Simulation summary

santarosaite (copper metaborate); r2SCAN+U; spin magnetic moment μ$_{S}$ on the copper atom: 0.73 μB
orthorhombic dicalcium cuprate [Immm]; optB86b-vdW; spin magnetic moment μ$_{S}$ on the copper atom: 0.24 μB; vs experiment: ordered moment 0.1 μB (for Cu, approximate value)
Sr2CuO2Br2 [I4/mmm]; r2SCAN0; spin magnetic moment μ$_{S}$ on the copper atom: 0.73 μB
Cu2O(SO4) [C2/m]; r2SCAN meta-GGA; spin magnetic moment μ$_{S}$ on the copper atom: 0.66 μB; vs experiment: ordered moment 0.86 μB (monoclinic dolerophanite, for Cu, 1.5 K, neutron powder diffraction)
type-a potassium copper fluoride; MS2; spin magnetic moment μ$_{S}$ on the copper atom: 0.74 μB; vs experiment: ordered moment 0.54 μB (tetragonal polytype, I4/mcm, for Cu)
monoclinic cupric oxide; LAK; spin magnetic moment μ$_{S}$ on the copper atom: 0.64 μB; vs experiment: ordered moment 0.6 μB (for Cu, approximate)
BaEr2CuO5 [Pnma]; DFT (PBEsol) (remark: 4f moments left out); spin magnetic moment μ$_{S}$ on the copper atom: 0.53 μB
Cu3CdTi4O12 [Im-3]; r2SCAN0; spin magnetic moment μ$_{S}$ on the copper atom: 0.78 μB
LiCuVO4 [Imma]; r2SCAN meta-GGA; spin magnetic moment μ$_{S}$ on the copper atom: 0.67 μB; vs experiment: ordered moment 0.31 μB (orthorhombically distorted inverse spinel, single crystal, for Cu, elastic neutron diffraction)
tolbachite (copper(II) chloride); PBE+D3; spin magnetic moment μ$_{S}$ on the copper atom: 0.48 μB; vs experiment: ordered moment 0.5 μB (for Cu, at 2 K, by neutron diffraction, on a powder)
CuSiO$_{3}$·H$_{2}$O dioptase; revTPSS; spin magnetic moment μ$_{S}$ on the copper atom: 0.66 μB
orthorhombic rubidium tetrachlorocuprate [Cmce]; BLYP; spin magnetic moment μ$_{S}$ on the copper atom: 0.51 μB